Calculated properties

Crystal	Symmetry	Case	measured	Theory	Mean atomic volume [Å³ per atom]
Au4AgIn	#12	ε_[001] = +1.6%, uniaxial	-	DFT-LDA	17.2
PdTe3Se2	P2/m	-	-	PET-OMAD-S (machine-learned potential)	25.9
Pt	Fm-3m	-0.5% biaxial strain in the (110) plane	unstrained Pt (Fm-3m): volume 15.08 Å³/atom (diffraction)	r2SCAN+SOC	15.3
Sr2SiO4	#139	-	-	MACE-MPA-0 (machine-learned potential)	12.4
GaB4As5	Cm	-	-	HSE06 hybrid DFT	15.2
Ta2MoWC3	#160	-	-	DFT (PBEsol)	11.6
MgCd5S2Te4	#156	pressurized to 1.5 GPa	-	r2SCAN+D3(BJ)-ATM	30.1
ordered Ge0.1Sn0.9	#160	-1.5% isotropic strain within the (0001) plane	-	r2SCAN meta-GGA	33.3
rutile HfO2	-	+2% isotropic strain within the (001) plane	unstrained HfO2 (P21/c): volume 11.53 Å³/atom (diffraction)	r2SCAN meta-GGA	12.7
Sr2SH2	#139	-	-	PET-MAD-S 1.6+D3(BJ) (machine-learned potential)	18.5
ZnSiO3	#221	-	ZnSiO3 (C2/c): volume 11.05 Å³/atom (diffraction)	DFT (PBEsol)	8.6
Sr2PtZn	#38	-	-	MS-B86bl	29.5
HfPdGeSi	Pmn21	-	-	HISS	17.2
BaAlInO4	#173	-	-	r2SCAN meta-GGA	16.9
NbSbP2O10	#99	+0.8% isotropic strain within the (001) plane	-	PET-MAD-S 1.6 (machine-learned potential)	11.8
LiNbRhGa	#216	-	-	HSE06 hybrid DFT	14.0
Pd2CuSn4	#166	+0.8% isotropic strain within the (10-10) plane	-	HSE12	20.8
KAgSe	#194	-	KAgSe (P4/nmm): volume 25.84 Å³/atom (diffraction)	DFT-LDA	25.2
TiGe2	#139	-	TiGe2 (Fddd): volume 15.97 Å³/atom (diffraction)	PET-OMat-S (machine-learned potential)	16.4
SrPtAs	#187	-	-	PBEsol+SOC	23.1
SrWF6	#149	-	-	PET-MAD-S 1.6 (machine-learned potential)	16.9
Y2Fe2BC	#74	-	-	PET-OMat-S (machine-learned potential)	15.5
Mn2Co3Tl	#65	-	-	PET-OMat-S (machine-learned potential)	13.2
alpha-Bi2SeO5	#39	ε_[001] = +0.8%, uniaxial	unstrained Bi2SeO5 (Aem2): volume 15.91 Å³/atom (293 K, diffraction)	r2SCAN+D3(BJ)	15.9